{"formula": "rhombohedral Mg₂ScSbO₆", "sg": "R3", "xc": "r2SCAN meta-GGA", "formation energy per atom [eV per atom]": -2.8}
{"formula": "Mg3PN3", "sg": "P63/mmc", "case": "at 6 GPa", "xc": "r2SCAN-L", "mean atomic volume [Å³/atom]": 12}
{"formula": "Mo3NbC2N2", "sg": "R-3m", "xc": "optPBE-vdW", "electronic DOS in a window of about ±0.2 eV centered on the Fermi energy [states/eV per atom]": 0.592}
{"formula": "triclinic C₁₀H₁₄O₄Ni", "sg": "P1̄", "xc": "CAM-B3LYP", "computed E_g (direct) [eV]": 7.140}
{"formula": "monoclinic Be₂CuScTe₄", "sg": "C2", "xc": "r2SCAN meta-GGA", "computed E_g [eV]": 1.7}
{"formula": "tetragonal Sc₂AgGa₂", "sg": "P4/mbm", "xc": "BEEF-vdW", "formation energy per atom [eV per atom]": -0.5}
{"formula": "AgZn5Ga4", "sg": "R-3m", "xc": "r2SCAN+SOC", "electronic DOS in a window of about ±0.2 eV centered on the Fermi energy [states/eV per atom]": 0.268}
{"formula": "T′-lanthanum cuprate", "sg": "I4/mmm", "xc": "PET-MAD-S 1.6 (machine-learned potential)", "mean atomic volume [Å³/atom]": 14, "observed": "La2CuO4 (Cmce): volume 13.58 Å³/atom (diffraction)"}
{"formula": "C5RuSe5", "sg": "C2/c", "case": "at 2 GPa", "xc": "r2SCAN+rVV10+SOC", "directionally averaged hole effective mass (harmonic mean) [m_0]": 0.954}
{"formula": "VMn2GaO6", "sg": "R3", "case": "+1.6% biaxial strain in the (0001) plane, other dimensions held", "xc": "MACE-MPA-0 (machine-learned potential)", "ΔE vs. the undeformed cell [meV/atom]": 6.076, "mean in-plane stress σ_∥ (positive = tensile) [GPa]": 5.362}
{"formula": "LuInTe3", "sg": "Cmc21", "xc": "rev-vdW-DF2", "formation energy per atom [eV per atom]": -0.8}
{"formula": "cubic UAu₄Al", "sg": "F4̄3m", "xc": "HSE06 hybrid DFT", "mean atomic volume [Å³/atom]": 20}